Computed values

r²SCAN predicts that MgSn3SSe3 [R3m] (on the lattice of Sn3CdSSe3) has a calculated energy gap of 0.25 eV.

PET-OMAD-S (machine-learned potential) gives the beryllium zinc telluride BeZnTe2 [R3m] (+1.5% biaxial strain in the (0001) plane) an atomic volume of 25.6 Å3/atom.

rev-vdW-DF2 predicts that ordered Cd0.6Hg0.4Te [Imm2] (remark: doubtful: it includes the strain energy of another functional's geometry) has an enthalpy of formation of -0.26 eV per atom.

Experimentally, PtTe2 (P-3m1) has a volume of 24.43 Å³/atom (diffraction). PET-OMAD-S (machine-learned potential) predicts that platinum ditelluride [Pa-3] has an atomic volume of 23.9 Å3/atom.

MN12-SX gives Al2GaSbAs2 [Imm2] a calculated Eg^dir of 1.716 eV.

Measurements on unstrained TaSe2 (phase not stated) find a band gap of 0 eV (a metal, no gap). r2SCAN+rVV10 gives 1T-TaSe2 [P-3m1] (+1% uniaxial strain along [1-100]) a calculated energy gap of 0.00 eV.

GGA-PBEsol gives the rubidium lanthanum indium chloride RbLaIn2Cl6 [R3] (+1.6% biaxial strain in the (10-10) plane, other dimensions held) a low-frequency dielectric constant of 12.9.

MACE-MPA-0 (machine-learned potential) predicts that Ag2HgSnS4 [I-42m] (-1% uniaxial strain along [001]) has a lowest Γ-point phonon frequency excluding acoustic modes (imaginary reported as negative) of 31.29 1/cm.

PET-OMat-S (machine-learned potential) predicts that IrSbP [P21/c] has an atomic volume of 19.0 Å3/atom.

r²SCAN gives RhAlCu4 intermetallic [P4/mmm] an atomic volume of 12.2 Å3/atom.

rVV10 gives AlSiTe3 [C2/m] (on the lattice of InSiTe3) (remark: without LO-TO splitting) a highest-frequency Γ mode without LO–TO splitting of 458 1/cm.

r²SCAN gives AgCuBi intermetallic [I4mm] (on the lattice of AgCuIn) (remark: doubtful: it relaxed to a cell whose proportions differ from the given one's by over 8%; without LO-TO splitting) a highest-frequency Γ mode without LO–TO splitting of 184 1/cm.

r²SCAN predicts that HfCs2BrI5 [I4mm] (remark: doubtful) has a directionally averaged hole effective mass (harmonic mean) of 0.868 m0.

GGA-PBEsol predicts that the calcium carbide Ca2C3 [Pnnm] has an isotropic aggregate VS of 2.341 km s⁻¹ and a Debye temperature ΘD from the average sound velocity of 309.5 K.

SevenNet-0 (machine-learned potential) gives PtRbO6Cl [P312] (+1% uniaxial strain along [0001], other dimensions held) an elastic strain energy of 0.299 meV per atom and a tension-positive uniaxial stress of 0.625 GPa.

Hartree-Fock gives WLi3O3F3 [R3] (remark: without LO-TO splitting) a highest-frequency Γ mode without LO–TO splitting of 1057 1/cm.